Calculated properties

1. tantalum monoboride (TaB) (space group Fm-3m), (001) face, 4.6-Å-thick slab: GGA-PBE E<sub>surf</sub> 2.35 J/m²
2. Na<sub>2</sub>Au (space group I4/mcm): PET-MAD-S 1.6 (machine-learned potential) volume 24.8 Å^3/atom; vs lab value: volume 25.31 Å³/atom (diffraction)
3. Sn4Si3GeO16 (space group Pmm2): GGA-PBE formation enthalpy -1.89 eV per atom
4. FePSe<sub>3</sub> (space group R-3): PBE+D3(BJ) (remark: doubtful) mean density of states in a window of roughly ±0.2 eV centred on E<sub>F</sub> 0.535 states/eV per atom
5. ε-tantalum nitride (space group P-62m): revPBE mean density of states in a window of roughly ±0.2 eV centred on E<sub>F</sub> 0.097 states/eV per atom
6. Pd (space group Fm-3m), (111) surface, 9.1 Å film: optB88-vdW mean density of states in a window of roughly ±0.2 eV centred on E<sub>F</sub> 2.301 states/eV per atom
7. Al2AsSb (space group P3m1), neutral As-on-Al antisite (site 6 of 6), 48-atom cell: r2SCAN+D4 net spin magnetisation per cell 0.001 Bohr magnetons, max. atomic spin moment m<sub>s</sub> 0.000 Bohr magnetons
8. InAlN<sub>2</sub> (space group Pmc2<sub>1</sub>): MACE-MPA-0 (machine-learned potential) formation enthalpy -0.68 eV per atom
9. beta-germanium nitride (space group P6<sub>3</sub>/m), (0001) face, 6.2-Å-thick slab: GGA-PBEsol valence band maximum below the vacuum level 6.27 eV
10. silicon-II, (110) face, 6.7-Å-thick slab: GGA-PBEsol workfunction 4.90 eV; vs lab value: Si (Fd-3m): work function 4.7 eV (single crystal, (110) face, clean reconstructed surface)
11. Ta2W3Ge5Si5 (space group Cm), neutral Si vacancy (next to 3 Ge, 2 Si, 1 Ta and 4 W), 45-atom cell, from the pure elements: GGA-PBEsol E<sub>form</sub> 2.49 eV
12. hafnium silicate (HfSiO<sub>4</sub>) (space group I4<sub>1</sub>/amd), (110) face, 11.6-Å-thick slab: DFT-LDA electron affinity (EA) 3.69 eV
13. GeSSe (space group P3m1): PBE+D3(BJ) lattice constant a 3.512 Å, unit-cell edge length c 5.840 Å, theoretical density 4.890 g/cm³, mean nearest-neighbour distance 2.481 Å, average layer spacing d<sub>avg</sub> 5.840 Å; vs lab value: GeSSe (β): density 3.6 g/cm³ (phase obtained by shock compression)
14. gold (Au), (111) face, 7.2-Å-thick slab: GGA-PBE mean density of states in a window of roughly ±0.2 eV centred on E<sub>F</sub> 0.324 states/eV per atom
15. GaAlN2 (space group R3m), Sn substituting for Ga (site 2 of 4), 8.33% Sn: GGA-PBEsol (remark: doubtful) net spin magnetisation per cell 0.277 Bohr magnetons, max. atomic spin moment m<sub>s</sub> 0.029 Bohr magnetons
16. MnP-type IrSi (space group Pnma), (001) surface, 9.5 Å film: PET-OMat-S (machine-learned potential) E<sub>surf</sub> 1.94 J/m²
17. GaAlS<sub>3</sub> (space group Cm), (010) face, 7.2-Å-thick slab: GGA-PBEsol mean nearest-neighbour distance 2.267 Å, geometric slab thickness excluding atomic radii 6.438 Å, minimum atomic pair distance r<sub>min</sub> 2.197 Å
18. CeSn<sub>3</sub> (space group Pm-3m): GGA-PBEsol (remark: doubtful) ⟨v<sub>F</sub>⟩ 2.640 10⁵ m/s
19. willemite-II Si3N4 (space group I-43d), neutral N vacancy, 28-atom cell, Si-rich: GGA-PBEsol E<sub>form</sub> 3.36 eV
20. wurtzite CdTe (space group P63mc), (10-10) surface, 4.0 Å film: PBE0@PBE calculated minimum direct band gap 3.090 eV; vs lab value: CdTe (P63mc): band gap 1.47 eV (film, UV-Vis absorption)
21. NaCl-type hafnium carbide, (001) face, 11.5-Å-thick slab: GGA-PBEsol mean density of states in a window of roughly ±0.2 eV centred on E<sub>F</sub> 0.149 states/eV per atom
22. Mo<sub>2</sub>S<sub>3</sub>Se (space group C2/m): PBE+D3(BJ) (remark: doubtful) effective mass of electrons 0.57 m_e
23. YCBr, N substituting for C in a sheet, 25% N: GGA-PBE (remark: doubtful) workfunction 4.38 eV
24. YAlN<sub>2</sub> (space group P3m1), (11-20) face, 3.4-Å-thick slab: GGA-PBE valence band maximum below the vacuum level 3.69 eV